HSE06 gives Ba₃Hf₂O₇ in I4/mmm, No. 139 a calculated least direct gap of 5.29 eV. HSE06 gives Sr2SiS4 in P21/m a calculated least direct gap of 4.17 eV and a calculated band gap with spin-orbit coupling of 3.96 eV. In experiments on Sr2SiS4 (P21/m), the band gap is 4.35 eV (monoclinic P21/m, powder, diffuse reflectance) and the optical gap is 4.35 eV (roughly, the onset of absorption, at an unstated temperature, by diffuse reflectance, on a powder).